Simulation summary

Within r2SCAN+rVV10, monoclinic CaTlI3 (space group P2_1/m) is found to have a conduction-band effective mass of 0.63 m0.

Sc3URe8 (space group P3m1) was studied in DFT-r2SCAN, where its density of states within about 0.4 eV of the Fermi energy equals 0.813 states/eV per atom, its electron spin polarization in an energy window around E_F equals 3.34 % and its largest atomic spin magnetic moment equals 1.772 μ_B.

The (1 0 0) surface of orthorhombic AuGaSe2 (space group Pna2_1) (10.1 Å thin film) was studied in DFT-PBEsol, where its ionization energy equals 5.37 eV.

Within DFT-PBEsol, GaAl4As3Sb2 (space group I-4m2) is found to have a conduction-band effective mass of 0.11 m0.

A neutral arsenic-site vacancy (V_As) in trigonal Ti6ZnAs2 (space group P31m) (relative to the pure elements, supercell of 54 atoms) was studied in PET-MAD-S 1.6 (machine-learned potential), where its formation energy E_f equals 4.48 eV.

Within PET-OMat-S (machine-learned potential), the (110) surface of Mg3ZnAl (space group C2/m) (12.5 Å film) is found to have an E_surf of 0.60 J m⁻².

cubic BaSrScTiO6 (space group F-43m) was studied in DFT-r2SCAN (remark: doubtful: the cell and its end members may not have kept one structure), where its mixing energy relative to Ba2ScTiO6 and Sr2ScTiO6 in the Fm-3m structure equals 7.923 meV per atom.

Within SevenNet-0 (machine-learned potential), trigonal Ba3Ta2TiO9 (space group P-3m1) is found to have an average volume per atom of 13.9 A^3/atom.

Within DFT-HSE06, a manganese-for-hafnium substitution (Mn_Hf) in 1T-HfS2 (substituted fraction x = 1/9) is found to have a calculated widest gap in the density of states around E_F of 1.068 eV, a calculated gap between the highest occupied and lowest unoccupied levels of 1.068 eV, a M_tot per cell of 3 μ_B and a largest atomic spin magnetic moment of 3.488 μ_B. Measurements on undoped HfS2 (1T layered, P-3m1) find a band gap of 2.0 eV.

CoAuIn3 (space group P3m1) was studied in PET-OMat-S (machine-learned potential) (remark: without LO-TO splitting), where its highest phonon wavenumber at q = 0 (without LO–TO splitting) equals 180 1/cm.

Within DFT-r2SCAN, C substituting for N (site 6 of 6) in HfZr4TiN6 (space group P4mm) (1 in 24) is found to have a substitution energy E_sub of 1.45 eV.

Within HISS, Zn substituting for Ga (4-fold site) in Y2PdGa2 (space group C2/m) (25% Zn) is found to have a density of states within about 0.4 eV of the Fermi energy of 0.510 states/eV per atom.

Within PBEsol+DMFT, cubic CsRbCdNiF6 (space group F-43m) (remark: not the ground state) is found to have a largest long-lived d-shell local moment in the paramagnetic state of 1.936 μ_B and a largest instantaneous d-shell magnetic moment of 1.952 μ_B.

The (11-20) surface of BaSrAg2Zn2 (space group P-3m1) (9.2 Å film) was studied in r2SCAN+SOC, where its E_vac − E_F equals 2.96 eV.

Neutral platinum on the chromium site (Pt_Cr) in tetragonal CrPt2Pd (space group P4/mmm) (32 atoms per supercell) was studied in HISS, where its density of states within about 0.4 eV of the Fermi energy equals 0.519 states/eV per atom, its electron spin polarization in an energy window around E_F equals 20.31 %, its M_tot per cell equals 19.79 μ_B and its largest atomic spin magnetic moment equals 3.643 μ_B.

Within rVV10, trigonal NbSn3S7Se (space group P3m1) is found to have a density of states within about 0.4 eV of the Fermi energy of 0.235 states/eV per atom.

Within DFT-r2SCAN, the (1 0 0) surface of tetragonal SrCo2N2 (space group I4/mcm) (9.0 Å thin film) is found to have a calculated energy gap of 0.00 eV.

Within DFT (LDA), a neutral Ge vacancy in CoAl6Ge2 (space group P31m) (27-atom cell, from the pure elements) (remark: doubtful: it includes the strain energy of another functional's geometry) is found to have a formation energy E_f of 1.53 eV.

Within PET-OMAD-S (machine-learned potential), neutral carbon at an interstitial site (C_i) in tetragonal Hf2Pd9Bi (space group P4/mmm) (relative to the pure elements, supercell of 24 atoms) is found to have a formation energy E_f of 2.68 eV.

The (0 1 0) surface of monoclinic ZrGeO4 (space group P2_1/c) (9.3 Å thin film) was studied in r2SCAN+rVV10, where its calculated energy gap equals 3.48 eV.

Zr2Pt2Ga (space group C2/c) was studied in PET-MAD-S 1.6 (machine-learned potential), where its bulk modulus B_0 equals 160 GPa.

A radium-for-cesium substitution (Ra_Cs) in tetragonal Cs2ThBrI5 (space group I4mm) (substituted fraction x = 1/8) was studied in SCAN (remark: doubtful: it includes the strain energy of another functional's geometry), where its substitution energy E_sub equals 0.95 eV.

orthorhombic Ti12In3Sn (space group Pmmm) was studied in DFT-PBEsol, where its density of states within about 0.4 eV of the Fermi energy equals 1.427 states/eV per atom.

Within DFT-HSE06, the (11-20) surface of V2IrC (space group R3m) (8.5 Å film) is found to have an E_vac − E_F of 4.13 eV.

Na2AcYSe4 (space group P2/m) was studied in DFT-HSE06, where its calculated widest gap in the density of states around E_F equals 2.950 eV and its calculated gap between the highest occupied and lowest unoccupied levels equals 2.950 eV.

A slab model of the (100) surface of BaAu3Ge (about 12 Å thick, orientation given in the ordered crystal's axes, with zinc in place of the outermost gold) was studied in DFT-PBEsol, where its E_vac − E_F equals 3.66 eV.

tetragonal BaIr2As2 (space group I4/mmm) was studied in MACE-MPA-0 (machine-learned potential) (remark: without LO-TO splitting), where its highest phonon wavenumber at q = 0 (without LO–TO splitting) equals 219 1/cm.

Within DFT-r2SCAN, Sn substituting for Si (site 1 of 3) in Ta5Si3 (space group Fmmm) (1 in 12) is found to have a density of states within about 0.4 eV of the Fermi energy of 0.340 states/eV per atom.

orthorhombic Sc2Pd8Zn2InGa3 (space group Immm) was studied in DFT-r2SCAN, where its average volume per atom equals 15.5 A^3/atom.

Within DFT (LDA), monoclinic Zr8C3N2 (space group C2/m) is found to have a density of states within about 0.4 eV of the Fermi energy of 0.413 states/eV per atom.

Within DFT-HSE06, YRuRhSn (space group F-43m) (remark: doubtful: it includes the strain energy of another functional's geometry) is found to have a ΔH_f of -0.84 eV atom⁻¹.

The (11-20) surface of rhombohedral Na4HgP2 (space group R-3m) (9.9 Å thin film) was studied in revTPSS (remark: doubtful: it includes the strain energy of another functional's geometry), where its E_surf equals 0.39 J m⁻².